Formula; Space group; experimental value; Method; Result
Nb3CuO8; P2_1/c; a = 7.536 Å (powder X-ray diffraction, on the paper's own axes); rev-vdW-DF2; "lattice constant a 7.536 Å; b-axis lattice constant 5.071 Å; unit-cell parameter c 15.320 Å; unit-cell angle β 107.26 deg"
C40 VSi2; -; a = 4.56, c = 6.36 Å (C40); DFT (r2SCAN); "lattice constant a 4.534 Å; unit-cell parameter c 6.330 Å"
Re4Si7; Cm; -; vdW-DF-cx; "lattice constant a 23.154 Å; b-axis lattice constant 3.143 Å; unit-cell parameter c 8.307 Å; unit-cell angle β 92.74 deg"
C40 CrSi2; P6_222; a = 4.422 Å; DFT (PBEsol); "lattice constant a 4.368 Å; unit-cell parameter c 6.321 Å"
Cu2CeSi2; I4/mmm; a = 4.1, c = 9.94 Å (ThCr2Si2 type); vdW-DF2; "lattice constant a 4.219 Å; unit-cell parameter c 10.165 Å"
MoF5; C2/m; a = 9.65, b = 14.245, c = 5.31 Å (293 K, powder XRD, on the paper's own axes); r2SCAN+rVV10; "lattice constant a 9.353 Å; b-axis lattice constant 14.065 Å; unit-cell parameter c 4.920 Å; unit-cell angle β 98.83 deg"
D022 NbAl3; I4/mmm; a = 3.845, c = 8.601 Å (D0_22); rVV10; "lattice constant a 3.857 Å; unit-cell parameter c 8.648 Å"
CdCeCsSe3; Cmcm; a = 4.388, b = 15.758, c = 11.424 Å (153 K, diffraction, on the paper's own axes); r2SCAN+D3; "lattice constant a 4.397 Å; b-axis lattice constant 15.774 Å; unit-cell parameter c 11.433 Å"